First-principles data

| Crystal | Symmetry | Case | Method | Remark | Result | experiment |
|---|---|---|---|---|---|---|
| SrInGeH | P3m1, #156 | keeping the SrInSnH lattice | r2SCAN+rVV10 | - | computed band gap 0.30 eV | - |
| Hf3SSe4Te | P3m1, #156 | - | HSE06+D3(BJ) | - | DOS within ~0.2 eV of EF 0.117 states/eV per atom; polycrystalline shear modulus in the Voigt-Reuss-Hill approximation 30.60 GPa; VRH-averaged elastic modulus E 73.50 GPa; elastic stiffness constant C11 121.3 GPa; elastic stiffness constant C12 20.99 GPa; elastic stiffness constant C13 12.34 GPa | - |
| Pd2AlGa | P4/mmm | - | HSE12 | without LO-TO splitting | highest Γ-point phonon frequency 243 cm^-1 | - |
| SnSSe | Pmn2_1, #31 | - | rVV10 | - | wavenumber of the lowest-lying optical phonon at the Brillouin zone centre (negative if imaginary) 25.67 cm^-1 | - |
| Al5C3N | P6_3mc, #186 | - | HISS | - | computed band gap 2.05 eV | Al5C3N (alloy, P63/mmc): band gap 2.2 eV |
| Al3NAs2 | I-4m2 | - | DFT-HSE06 | - | computed band gap 0.99 eV | - |
| MgBePb2As4 | I-4, #82 | - | TM | - | computed band gap 0.00 eV | - |
| In4AlN5 | I-4m2, #119 | - | PET-OMat-S (machine-learned potential) | - | wavenumber of the lowest-lying optical phonon at the Brillouin zone centre (negative if imaginary) 81.80 cm^-1; orientation-averaged phonon thermal conductivity at 300 K 52.91 W/m·K; in-plane (⊥ c) lattice thermal conductivity at 300 K 61.98 W/m·K; orientation-averaged phonon thermal conductivity at 300 K for isotopically pure material 53.30 W/m·K | - |